Calculated properties

DFT-PBEsol run on trigonal CaCdSb2Zn [P3m1], (0001) in-plane biaxial strain of +1% finished: cell parameter a = 4.567 Å, lattice parameter c = 7.374 Å, D_calc = 5.751 g/cm^3, mean nearest-neighbour (NN) spacing = 2.866 Å, smallest first-neighbour distance of calcium = 3.191 Å, longest Ca–neighbour distance in the first coordination sphere = 3.204 Å
DFT-PBE run on rhombohedral thallium arsenic selenide [R3m] finished: cell parameter a = 10.24 Å, lattice parameter c = 7.272 Å, D_calc = 6.977 g/cm^3, mean nearest-neighbour (NN) spacing = 2.756 Å, smallest first-neighbour distance of selenium = 2.430 Å, longest Se–neighbour distance in the first coordination sphere = 2.430 Å [experiment: a = 9.8, c = 7.08 Å, density = 7.83 g/cm³]
DFT-PBEsol run on monoclinic Al2As6Ga5N [Cm] (remark: doubtful: a label or description may not fit the structure that was computed) finished: cell parameter a = 6.717 Å, b = 3.909 Å, lattice parameter c = 22.43 Å, conventional unit-cell parameter β = 95.73 °
rev-vdW-DF2 run on orthorhombic Mo2NbS8W [Pmm2], under uniaxial strain of -1% in the [010] direction finished: cell parameter a = 3.213 Å, b = 12.05 Å, lattice parameter c = 5.566 Å, D_calc = 5.587 g/cm^3, mean nearest-neighbour (NN) spacing = 2.418 Å, smallest first-neighbour distance of niobium = 2.442 Å
DFT-PBEsol run on hexagonal Ge3N8Sn3 [P-6], (0001) in-plane biaxial strain of -3% finished: cell parameter a = 8.161 Å, lattice parameter c = 3.272 Å, D_calc = 6.037 g/cm^3, mean nearest-neighbour (NN) spacing = 1.882 Å, smallest first-neighbour distance of nitrogen = 1.815 Å, longest N–neighbour distance in the first coordination sphere = 2.114 Å
PBE+D3(BJ) run on rhombohedral BiSb3Se2Te4 [R3m], (0001) in-plane biaxial strain of +3% finished: cell parameter a = 4.344 Å, lattice parameter c = 56.71 Å, D_calc = 6.678 g/cm^3, mean nearest-neighbour (NN) spacing = 3.013 Å, smallest first-neighbour distance of bismuth = 3.058 Å, longest Bi–neighbour distance in the first coordination sphere = 3.110 Å
DFT-PBE run on Li2TaNbO6 [C2], -0.5% uniaxial strain along [010] finished: cell parameter a = 5.107 Å, b = 9.674 Å, lattice parameter c = 5.146 Å, D_calc = 5.104 g/cm^3, mean nearest-neighbour (NN) spacing = 1.985 Å, smallest first-neighbour distance of niobium = 1.960 Å
rev-vdW-DF2 run on trigonal AlPSb2Te5 [P3m1] finished: cell parameter a = 4.214 Å, lattice parameter c = 16.86 Å, D_calc = 6.015 g/cm^3, mean nearest-neighbour (NN) spacing = 2.940 Å
DFT-PBEsol run on monoclinic GeIn2O7Si [Cm], under uniaxial strain of -1.6% in the [001] direction finished: cell parameter a = 6.629 Å, b = 8.829 Å, lattice parameter c = 4.771 Å, D_calc = 5.378 g/cm^3, mean nearest-neighbour (NN) spacing = 1.762 Å, smallest first-neighbour distance of oxygen = 1.612 Å
DFT-PBEsol run on orthorhombic MoNb2O8Zr [Pmm2], under uniaxial strain of +3% in the [010] direction finished: cell parameter a = 3.626 Å, b = 3.456 Å, lattice parameter c = 9.940 Å, D_calc = 6.677 g/cm^3, mean nearest-neighbour (NN) spacing = 2.082 Å, smallest first-neighbour distance of oxygen = 2.036 Å
DFT-PBEsol run on NbRuCoAl [P4mm], -1.6% biaxial strain in the (001) plane finished: cell parameter a = 3.011 Å, lattice parameter c = 5.902 Å, D_calc = 8.686 g/cm^3, mean nearest-neighbour (NN) spacing = 2.563 Å, smallest first-neighbour distance of cobalt = 2.543 Å, lattice strain Δd/d_0 of the (001) planes = 1.596 %
DFT-PBEsol run on orthorhombic Co3Fe2Ni3 [Pmmm], (001) in-plane biaxial strain of +4.5% finished: cell parameter a = 3.631 Å, b = 3.668 Å, lattice parameter c = 6.500 Å, D_calc = 8.910 g/cm^3, mean nearest-neighbour (NN) spacing = 2.433 Å, smallest first-neighbour distance of iron = 2.427 Å
DFT-PBEsol run on monoclinic Mg4Se3Te [Cm], (001) in-plane biaxial strain of +3% finished: cell parameter a = 16.20 Å, b = 4.438 Å, lattice parameter c = 7.297 Å, D_calc = 3.367 g/cm^3, mean nearest-neighbour (NN) spacing = 2.614 Å, smallest first-neighbour distance of magnesium = 2.588 Å
DFT-PBE run on orthorhombic cobalt aluminide [Pmm2], under uniaxial strain of -2.25% in the [001] direction finished: cell parameter a = 3.197 Å, b = 3.961 Å, lattice parameter c = 7.728 Å, D_calc = 5.831 g/cm^3, mean nearest-neighbour (NN) spacing = 2.438 Å, smallest first-neighbour distance of aluminum = 2.391 Å [experiment: unstrained CoAl (Pm-3m): density = 6.1 g/cm³]
DFT-PBE run on trigonal Cd3MgO8Zn4 [P3m1], under uniaxial strain of +1% in the [0001] direction finished: cell parameter a = 3.385 Å, lattice parameter c = 22.66 Å, D_calc = 5.547 g/cm^3, mean nearest-neighbour (NN) spacing = 2.033 Å, smallest first-neighbour distance of cadmium = 2.185 Å, longest Cd–neighbour distance in the first coordination sphere = 2.244 Å
DFT-PBE run on paraelectric lithium niobate finished: cell parameter a = 5.222 Å, lattice parameter c = 13.78 Å, D_calc = 4.525 g/cm^3, mean nearest-neighbour (NN) spacing = 1.989 Å [experiment: a = 5.138, c = 13.499 Å (diffraction); LiNbO3 (R3c): density = 4.64 g/cm³ (298 K)]